* CaCu3Ti4O12 (Im-3): PBE formation energy per atom -2.3 eV atom⁻¹
* AlSb (P6_3/mmc, no. 194): PBE mean density of states in a window of roughly ±0.2 eV centred on E_F 0.615 states/eV per atom
* half-Heusler MgCuSb: PBE mean density of states in a window of roughly ±0.2 eV centred on E_F 0.152 states/eV per atom, avg. Fermi velocity v_F 6.606 10⁵ m/s
* SnZrS2 (R-3m, no. 166), pressure: 0.5 GPa: PBEsol computed E_g 0.0 eV
* SiC (Imm2, no. 44): optB88-vdW volume per atom 11 Å³ per atom; vs measured: SiC (R3m): volume = 10.36 Å³/atom (diffraction)
* RuGe (P6_3/mmc, no. 194), optimized from the NiAs prototype: PBE (remark: doubtful) avg. Fermi velocity v_F 1.975 10⁵ m/s
* InGaO3 (R-3), -1% biaxial strain in the (0001) plane: HSE06@PBE computed E_g 3.1 eV; vs measured: unstrained InGaO3 (β-Ga2O3 type, C2/m): band gap = 3.3 eV (approximate)
* ScNi6AsP3 (P-6m2, no. 187), -1.2% strain applied along the [0001] axis: rev-vdW-DF2 mean density of states in a window of roughly ±0.4 eV centred on E_F 0.550 states/eV per atom, energy relative to the unstrained structure 1.028 meV per atom, uniaxial stress (tension positive) -1.999 GPa